r2SCAN predicts that B2 nickel monosilicide has a D(E) averaged from about 0.2 eV below to about 0.2 eV above EF of 0.238 states/eV per atom and a mean Fermi speed of 7.049 10⁵ m/s.
PBE0 predicts that Sc2GeSiO7 (#8) has a theoretical energy gap of 7.30 eV.
WC predicts that B5AsSb4 (R3m) has an effective mass of electrons of 0.30 m_0.
r2SCAN predicts that RuCoNi2Al4 (#166) has a D(E) averaged from about 0.2 eV below to about 0.2 eV above EF of 0.229 states/eV per atom, a spin polarization near EF of 27.06 % and a maximum atom-resolved spin moment of 1.232 μ_B.
PBEsol predicts that Be3ZnS3Se (R3m) has an incompressibility of 85 GPa.
PET-OMat-S (machine-learned potential) gives TaNbC2 (#166) (+3% uniaxial strain along [11-20], other dimensions held) an E_strained − E_unstrained of 15.36 meV atom⁻¹ and an applied uniaxial stress (σ > 0 for tension) of 14.11 GPa.
PBE gives HfMn6Sn6 (#191) (spins ferromagnetic) a net magnetization of 1.01 μB per atom.
SevenNet-0 (machine-learned potential) predicts that Mn2FePt9 (#123) has an elastic stiffness coefficient c44 of 57.42 GPa.
PBE predicts that bismuth ferrite (BiFeO3) (#161) (+0.5% biaxial strain in the (0001) plane) (remark: not the ground state) has a D(E) averaged from about 0.2 eV below to about 0.2 eV above EF of 0.543 states/eV per atom, a spin polarization near EF of -54.36 % and a maximum atom-resolved spin moment of 3.459 μ_B. As measured, unstrained BiFeO3 (R3c) has an ordered moment of 3.75 μB (for Fe).
PBE gives YAg3Si2 (#191) a heat of formation of -0.08 eV atom⁻¹.
PBE gives In2GaAlSb4 (#156) (-2.4% biaxial strain in the (11-20) plane) a strain perpendicular to the (11-20) plane of 1.791 %.
rev-vdW-DF2 predicts that WNbS4 (#187) (on the lattice of WReS4) has an average nearest-neighbor distance of 2.431 Å and an average distance from the Nb site to its 6 nearest neighbors of 2.446 Å.
PBE gives HfZrGe2O8 (#21) a Debye temperature from elastic constants of 444.3 K.
PBE gives Ru (Fm-3m) a density of states at the Fermi level of 1.113 states/eV per atom, a mean Fermi speed of 6.626 10⁵ m/s, an arithmetic mean of the Voigt and Reuss shear moduli of 190.0 GPa, a modulus of elasticity (Hill average) of 473.0 GPa, an elastic stiffness coefficient c11 of 476.9 GPa and an elastic stiffness coefficient c12 of 224.4 GPa. In the lab, Ru (P63/mmc) shows a shear modulus of 172 GPa and a Young's modulus of 413.7 GPa (annealed).
PBEsol predicts that Hf3ZrN2 (#38) (+2.4% uniaxial strain along [001]) has a unit-cell edge length a of 3.218 Å, a cell parameter along the b axis of 7.437 Å, a unit-cell parameter c of 7.725 Å, a ρ_calc of 11.76 g/cm^3, an average nearest-neighbor distance of 2.222 Å and a shortest Hf–X distance (X in the first shell) of 2.205 Å.
rev-vdW-DF2 predicts that beta-silicon tetrabromide (+1% biaxial strain in the (100) plane) has a mh* (harmonic average over directions) of 2.304 m_0, an E_strained − E_unstrained of -0.006 meV atom⁻¹ and an average in-plane stress (tensile positive) of 0.161 GPa.
PET-OMat-S (machine-learned potential) gives Zn6P3As (#166) an elastic stiffness coefficient c44 of 22.34 GPa.
GFN1-xTB (tight binding) gives WZ indium phosphide (-1.6% uniaxial strain along [1-100]) (remark: without LO-TO splitting) a highest phonon wavenumber at q = 0 (without LO–TO splitting) of 340 1/cm. Measurements on InP (F-43m) find a highest zone-centre phonon of 304 cm⁻¹ (at room temperature, by Raman scattering, on a single crystal).
optB88-vdW predicts that MgGe2ZrO5 (#156) (remark: doubtful) has an effective mass of electrons of 0.74 m_0.
PBEsol predicts that cubic germanium telluride (#225) has a Poisson's ratio (Voigt–Reuss–Hill average) of 0.178, a longitudinal acoustic velocity (polycrystalline average) of 4.277 km/s, a transverse sound velocity vt of the polycrystalline aggregate of 2.678 km/s and a Debye temperature from elastic constants of 297.4 K. Measurements on GeTe (R3m) find a longitudinal speed of sound of 2.98 km/s (polycrystal, 300 K, resonant ultrasound) and a transverse speed of sound of 1.8 km/s (polycrystal, resonant ultrasound spectroscopy). Measurements on GeTe (rhombohedral, R3m) find a Poisson's ratio of 0.25 (ceramic, 300 K, derived from ultrasonic sound velocities). Measurements on GeTe (trigonal, distorted NaCl, R3m) find a Debye temperature of 205 K (calorimetric, three-dimensional Debye fit, 50 K to room temperature).
PBEsol gives Sc2Cd3SnO8 (#8) a mh* (harmonic average over directions) of 3.686 m_0.
PBE gives Cd2SnGeO6 (#146) (at 8 GPa) a ΔV/V0 of -4.748 %.
PBE predicts that LiCaGaF6 (#163) has a mean atomic volume of 12.7 Å³/atom.
SevenNet-l3i5 (machine-learned potential) predicts that Ge3Sn (#164) (+1.6% biaxial strain in the (0001) plane) has a mean atomic volume of 27.1 Å³/atom.
TPSS gives KLiBi2O6 (#155) (on the lattice of KLiNb2O6) a theoretical energy gap of 0.59 eV.
PET-MAD-S 1.6 (machine-learned potential) gives MoNbRu2 (#139) a mean atomic volume of 15.2 Å³/atom.
rev-vdW-DF2 gives Fe3SSe2 (#129) (+1.6% biaxial strain in the (001) plane, other dimensions held) a net magnetization of 0.01 μB per atom.
r2SCAN gives AuCu (#38) a D(E) averaged from about 0.2 eV below to about 0.2 eV above EF of 0.239 states/eV per atom and a mean Fermi speed of 12.36 10⁵ m/s.
PBEsol gives Fe2PtNi (#65) (-2% biaxial strain in the (010) plane) a net magnetization of 1.57 μB per atom.
PBE predicts that beta-silver telluride (#14) (+4.5% shear strain between [010] and [100]) (remark: doubtful) has a D(E) averaged from about 0.4 eV below to about 0.4 eV above EF of 0.080 states/eV per atom.
r²SCAN+rVV10 gives B2 HfRu an incompressibility of 216 GPa.
HSE06 gives CaCu2ZrS4 (#7) a theoretical energy gap of 1.71 eV.